First-principles data

formula	symmetry	case	theory	remark	result	experiment
TiSnSe4	-	sheet, +0.75% biaxial strain in its plane	DFT-LDA	-	average DOS within approximately ±0.2 eV of the Fermi level 0.215 states/eV per atom; E(ε) − E(0) 1.128 meV/atom; mean normal membrane stress (tension positive) 0.604 N/m	-
orthorhombic Ta<sub>2</sub>O<sub>5</sub>	Pmmn	ε_[010] = -0.75%, uniaxial	DFT (PBE)	-	hole effective mass m<sub>h</sub>* harmonically averaged over directions 2.304 m₀; E(ε) − E(0) 0.628 meV/atom; axial stress under uniaxial loading (tensile positive) -1.759 GPa	-
AgCu5Sn2	Pm	+3% biaxial strain in the (100) plane	DFT (PBEsol)	-	calculated energy gap 0.00 eV	-
tetragonal MgV<sub>2</sub>O<sub>4</sub>	I4<sub>1</sub>/amd	+1% (001) biaxial strain, out-of-plane dimension fixed	DFT (PBEsol)	doubtful: differences from other cells or methods may come from unequal k-meshes, smearings or other settings	maximum local spin moment 1.285 Bohr magnetons	unstrained MgV2O4 (I41/amd): ordered moment = 0.7 μB (for V, neutron diffraction)
SnWS5	I4mm	-	PET-OMAD-S (machine-learned potential)	-	frequency of the lowest Γ-point optical mode (negative values denote imaginary frequencies) 35.57 1/cm	-
α-quartz SiO2	P3221	at 4 GPa	optB88-vdW	doubtful	hole effective mass m<sub>h</sub>* harmonically averaged over directions 3.304 m₀	-
rhombohedral BiFeO<sub>3</sub>	-	(0001)-plane biaxial strain: +1.5%	DFT (PBEsol)	-	out-of-plane strain normal to (0001) -1.232 %	-
hexagonal PdNi	P-6m2	(10-10)-plane biaxial strain: +0.75%	DFT (PBE)	-	magnetic moment per atom 0.56 μB per atom	-
Sr2RuSnO6	P4/mcc	-	DFT (PBE)	-	V/N 13.2 Å³/atom	-
rock salt CdTe	-	-	r2SCAN meta-GGA	-	average DOS within approximately ±0.2 eV of the Fermi level 0.334 states/eV per atom; average electron speed at the Fermi level 5.254 10⁵ m/s	-
AsSbS<sub>3</sub>	-	nanosheet	DFT (PBE)	doubtful	IP 5.94 eV	-
trigonal InGaAlP<sub>3</sub>	P3m1	-3% (0001) biaxial strain, out-of-plane dimension fixed	DFT (PBE)	-	E(ε) − E(0) 23.87 meV/atom; half-trace of the in-plane stress tensor (compression negative) -5.990 GPa	-
monoclinic GaAl<sub>2</sub>As<sub>3</sub>	Cm	ordered Cm structure with 39% unlike-atom pairs	DFT (PBEsol)	-	V/N 23.0 Å³/atom	-
CaAl2HfO6	Imm2	at 3 GPa	DFT (PBEsol)	-	maximum first-shell Hf–neighbour separation r<sub>max</sub> 2.107 Å; volumetric strain -1.579 %	-
rhombohedral Nb<sub>2</sub>CN	R-3m	(10-10)-plane biaxial strain: +2%	DFT (PBEsol)	-	average DOS within approximately ±0.2 eV of the Fermi level 0.320 states/eV per atom; average electron speed at the Fermi level 7.059 10⁵ m/s; E(ε) − E(0) 15.25 meV/atom; half-trace of the in-plane stress tensor (compression negative) 11.18 GPa	-
cubic Rb<sub>2</sub>KAlF<sub>6</sub>	Fm-3m	-	PBEsol+D3	-	V/N 15.9 Å³/atom	-
cubic Ti<sub>4</sub>CoNi	F-43m	-	DFT (PBE)	-	enthalpy of formation -0.29 eV per atom	-
SnSiGe2	P-4m2	-3% uniaxial strain along [100], other dimensions held	DFT (PBE)	without LO-TO splitting	highest-frequency Γ mode without LO–TO splitting 366 1/cm	-
cubic NaIn<sub>3</sub>	Pm-3m	-	DFT (PBEsol)	-	V/N 24.7 Å³/atom	-
H2NiO2	P-3m1	+1.5% biaxial strain in the (0001) plane, other dimensions held	r2SCAN+rVV10	without LO-TO splitting	highest-frequency Γ mode without LO–TO splitting 3747 1/cm	unstrained H2NiO2 (P-3m1): highest zone-centre phonon = 3639 cm⁻¹ (powder, 295 K, infrared absorption)
tetragonal Co<sub>3</sub>Pt<sub>2</sub>Si<sub>10</sub>	I4/mmm	(100)-plane biaxial strain: -1.5%	DFT (PBEsol)	-	average DOS within approximately ±0.4 eV of the Fermi level 0.231 states/eV per atom; E(ε) − E(0) 6.029 meV/atom; half-trace of the in-plane stress tensor (compression negative) -4.650 GPa	-
orthorhombic TiSi<sub>3</sub>O<sub>8</sub>	C222	-	r2SCAN meta-GGA	-	calculated smallest valence-to-conduction band gap at the same k-point 3.570 eV	-
tetragonal VMoN<sub>2</sub>	P4/mmm	-	DFT (PBE)	-	average DOS within approximately ±0.2 eV of the Fermi level 0.797 states/eV per atom; spin polarization ratio near the Fermi energy 15.47 %; maximum local spin moment 0.547 Bohr magnetons	-
Ni7Au	Fm-3m	-	AM05	-	average DOS within approximately ±0.2 eV of the Fermi level 1.727 states/eV per atom; spin polarization ratio near the Fermi energy -80.74 %; maximum local spin moment 0.669 Bohr magnetons	-
trigonal NiCuAl	P3m1	-	EAM (force field)	doubtful: it relaxed to a cell whose proportions differ from the given one's by over 8%; without LO-TO splitting	highest-frequency Γ mode without LO–TO splitting 250 1/cm	-
monoclinic ZrVSe<sub>4</sub>	Pc	-3.6% (001) biaxial strain, out-of-plane dimension fixed	HSE06 hybrid DFT	-	magnetic moment per atom 0.17 μB per atom	-
tetragonal Al<sub>3</sub>AsSb<sub>2</sub>	I-4m2	-	PBE+D3	without LO-TO splitting	highest-frequency Γ mode without LO–TO splitting 352 1/cm	-
tetragonal MnCoPtNi<sub>9</sub>	P4mm	-	MACE-MPA-0 (machine-learned potential)	-	G<sub>Hill</sub> 98.24 GPa; Young's modulus E in the Hill approximation 254.1 GPa; elastic stiffness c11 291.4 GPa; elastic stiffness c12 163.0 GPa; elastic stiffness c13 160.3 GPa; elastic stiffness c33 290.7 GPa	-
tetragonal ZnFeO<sub>2</sub>	P4/mmm	-	HSE06 hybrid DFT	-	calculated energy gap 0.00 eV	-
rhombohedral CdMnTi<sub>2</sub>O<sub>6</sub>	R3	+1.5% (0001) biaxial strain, out-of-plane dimension fixed	DFT (PBE)	-	magnetic moment per atom 0.50 μB per atom	-
hexagonal MoAl<sub>5</sub>	P6<sub>3</sub>22	-	LAK	-	average DOS within approximately ±0.4 eV of the Fermi level 0.171 states/eV per atom	-
trigonal CdZnO<sub>2</sub>	P3m1	in the HgZnO<sub>2</sub> lattice	HSE06+D3(BJ)	-	calculated energy gap 1.31 eV	-